{"formula": "zinc thioaluminate", "sg": "Fd-3m, no. 227", "observed": "volume = 17.88 Å³/atom (diffraction)", "xc": "hybrid DFT (HSE06)", "V/N [Å³ per atom]": 18.0}
{"formula": "Sn3O2Br2", "sg": "C2/m, no. 12", "xc": "r²SCAN+rVV10", "V/N [Å³ per atom]": 24.1}
{"formula": "KMo2SbSe", "sg": "P-6m2, no. 187", "xc": "r²SCAN+rVV10", "V/N [Å³ per atom]": 29.1}
{"formula": "YAsS3", "sg": "Cmc21, no. 36", "xc": "rev-vdW-DF2", "V/N [Å³ per atom]": 23.6}
{"formula": "LaMg2Si2", "sg": "P4/mmm, no. 123", "xc": "DFT (r2SCAN)", "V/N [Å³ per atom]": 21.7}
{"formula": "ordered In0.5Al0.5F3", "sg": "R-3, no. 148", "xc": "r²SCAN+rVV10", "V/N [Å³ per atom]": 12.0}
{"formula": "ordered WSe0.5S1.5", "sg": "Cmce, no. 64", "xc": "r²SCAN+rVV10", "V/N [Å³ per atom]": 18.8}
{"formula": "Be4B6O13", "sg": "R3m, no. 160", "xc": "hybrid DFT (HSE06)", "V/N [Å³ per atom]": 7.6}